Calculated properties

| crystal | space group | system | observed | functional | remark | result |
|---|---|---|---|---|---|---|
| BaPbSn2O6 | P4/mmm, No. 123 | - | - | DFT-PBEsol | - | elastic stiffness coefficient c33 287.6 GPa; elastic stiffness coefficient c44 84.93 GPa |
| In8NAs4Sb3 | P3m1 | - | - | PET-OMat-S (machine-learned potential) | - | ΔEf -0.03 eV per atom |
| Ga3PAs2 | P3m1, No. 156 | P3m1 order with 17% unlike pairs | - | GFN1-xTB (tight binding) | - | average volume per atom 23.5 A^3/atom |
| LaSc2BiO6 | R3, No. 146 | - | - | DFT-PBEsol | - | theoretical min. direct gap 2.979 eV |
| LiSe2NbO7 | Cmcm, No. 63 | - | - | hybrid DFT (HSE06) | - | theoretical VBM–CBM gap 3.53 eV |
| HfVO4 | Pc, No. 7 | -1% biaxial strain in the (001) plane | - | DFT-PBEsol | - | density of states N(E) averaged over approximately EF ± 0.4 eV 0.350 states/eV per atom; spin polarization near the Fermi level 97.03 %; max. atomic spin moment ms 0.751 μB; elastic strain energy 2.593 meV atom⁻¹; mean in-plane stress (negative in compression) -3.754 GPa |
| SnSi5C6 | P3m1, No. 156 | at 1.5 GPa | - | GFN1-xTB (tight binding) | without LO-TO splitting | highest phonon wavenumber at q = 0 (without LO–TO splitting) 890 cm⁻¹ |
| wurtzite AlSb | - | - | AlSb (zincblende, F-43m): smallest direct gap 2.22 eV | GW (G0W0@PBE) | - | theoretical min. direct gap 1.519 eV |
| α-GaN | - | +0.5% biaxial strain in the (0001) plane | unstrained GaN (P63mc): volume 11.52 Å³/atom (diffraction) | DFT-PBEsol | - | average volume per atom 11.4 A^3/atom |
| In2GaAs3 | Imm2, No. 44 | - | - | DFT-PBE | - | ΔEf -0.27 eV per atom |
| LaOI | P4/nmm, No. 129 | - | - | optB88-vdW | - | hole effective mass mh* harmonically averaged over directions 0.695 m₀ |
| GeO2 | I4_1/amd, No. 141 | - | GeO2 (P42/mnm): volume 9.23 Å³/atom (diffraction) | PBE+D3(BJ) | - | average volume per atom 10.8 A^3/atom |
| NbReS2Se2 | R3m, No. 160 | - | - | optB88-vdW | - | ΔEf -0.72 eV per atom |
| MgYAuCd | F-43m, No. 216 | - | - | PET-OMat-S (machine-learned potential) | - | bulk modulus B0 67 GPa |
| AuCuIn4 | I422, No. 97 | - | - | DFT-PBE | doubtful: the k-mesh, or the interpolation on it, may be too coarse | density of states N(E) averaged over approximately EF ± 0.2 eV 0.370 states/eV per atom |
| Ga2AlB3N6 | P-6, No. 174 | - | - | r2SCAN+rVV10 | - | electron effective mass m* 0.50 m₀ |
| Ge5Si | P-3m1 | -3% biaxial strain in the (0001) plane | - | Tersoff (force field) | without LO-TO splitting | highest phonon wavenumber at q = 0 (without LO–TO splitting) 455 cm⁻¹ |
| ordered GaP0.5As0.5 | P3m1, No. 156 | - | GaP0.5As0.5 (alloy, F-43m): band gap 2.0 eV (300 K) | PBE+D3+SOC | - | theoretical VBM–CBM gap 0.71 eV |
| ordered Ga0.8Al0.2P0.4Sb0.6 | R3m, No. 160 | - | - | PET-OMat-S (machine-learned potential) | - | softest optical mode frequency at q = 0 (negative if unstable) 34.75 cm⁻¹ |
| MgZn2O3 | P3m1, No. 156 | - | MgZn2O3 (alloy, P63mc): band gap 3.99 eV (film, optical transmission) | HSE06@PBE | - | theoretical VBM–CBM gap 3.05 eV |
| Ni3Ag3Sn2 | Pm, No. 6 | +0.8% uniaxial strain along [100] | - | DFT-PBEsol | - | average volume per atom 15.4 A^3/atom |
| CoZnVGe2 | Pmma, No. 51 | - | - | DFT-PBE | - | theoretical E_CBM − E_VBM over the mesh k-points only (may exceed the true Eg, taken as 0 if below 0.1 eV) 0.00 eV |
| ordered Ga0.75In0.25As | P3m1, No. 156 | - | - | PBE+D3(BJ) | doubtful: it includes the strain energy of another functional's geometry | ΔEf -0.25 eV per atom |
| ordered LiCl0.75Br0.25 | C2/m, No. 12 | -1.2% biaxial strain in the (010) plane | - | PBE0@PBE | - | theoretical VBM–CBM gap 7.77 eV |
| CoPd | R-3m, No. 166 | -0.5% uniaxial strain along [0001] | unstrained Co0.5Pd0.5 (alloy, Fm-3m): ordered moment 1.97 μB (for Co, magnetic diffuse neutron scattering) | DFT-PBEsol | - | density of states N(E) averaged over approximately EF ± 0.2 eV 1.082 states/eV per atom; ⟨vF⟩ 3.557 10⁵ m/s; spin polarization near the Fermi level -73.71 %; max. atomic spin moment ms 1.907 μB; elastic strain energy 0.375 meV atom⁻¹; uniaxial stress (tension positive) -1.688 GPa |
| ZnPbO2 | P4mm, No. 99 | -0.8% uniaxial strain along [110] | - | vdW-DF-cx | doubtful: it relaxed to a cell whose proportions differ from the given one's by over 8% | average volume per atom 15.0 A^3/atom |
| cinnabar (HgS) | P3221 | -1.5% biaxial strain in the (10-10) plane | unstrained HgS (sphalerite, F-43m): electron mass 0.045 m_e | PBEsol+D3(BJ) | doubtful: the gap is so narrow that the bands may be inverted | electron effective mass m* 0.33 m₀ |
| Ni3Al2 | P4/mmm, No. 123 | - | - | DFT-PBEsol | - | theoretical VBM–CBM gap 0.00 eV |
| LaGaGe | P-6m2 | - | - | PBEsol+SOC | doubtful | density of states N(E) averaged over approximately EF ± 0.2 eV 0.272 states/eV per atom |
| ordered Mg0.5Zn0.5Se0.25Te0.75 | Pm, No. 6 | - | - | DFT-PBEsol | - | minimum distance from Se to its nearest neighbors 2.517 Å; longest center-to-vertex distance in the Se coordination polyhedron 2.606 Å |
| In2VCS | P-6m2 | - | - | RPBE | - | net magnetic moment μ 0.14 μ_B/atom |
| cubic diamond (C) | - | - | shear modulus 535.7 GPa (diamond, 298 K, isotropic average), Young's modulus 1000 GPa (diamond, type IIa), C11 1079 GPa (single crystal, 300 K), C12 125 GPa (cubic, single crystal), C44 578 GPa (single crystal, 300 K) | DFT-PBE | - | shear modulus (VRH average) 523.0 GPa; Young's modulus (Voigt–Reuss–Hill average) 1116 GPa; elastic stiffness coefficient c11 1054 GPa; elastic stiffness coefficient c12 117.8 GPa; elastic stiffness coefficient c44 563.1 GPa |